{"compound": "CrBr3", "space_group": "R-3", "system": "sheet, 1 layer", "method": "HSE", "theoretical band gap [eV]": 3.07, "expt.": "bulk CrBr3 (R-3): optical gap = 1.68 eV (4.2 K, optical absorption)"}